First-principles data

A (001) slab of orthorhombic Bi2 Ca1 (space group Cmcm) (film thickness 11.3 Å) was studied in GGA-PBE, where its calculated band gap E_g equals 0.00 eV. When bulk Bi2 Ca1 (Cmcm) is measured, the band gap is 0 eV (a metal, no gap).
Within LDA, a two-dimensional crystal of arsenolamprite (As) (1-layer slab) is found to have a calculated band gap E_g of 0.27 eV. As measured, bulk As (Cmce) has a band gap of 0.29 eV (quoted from a scanning tunnelling study).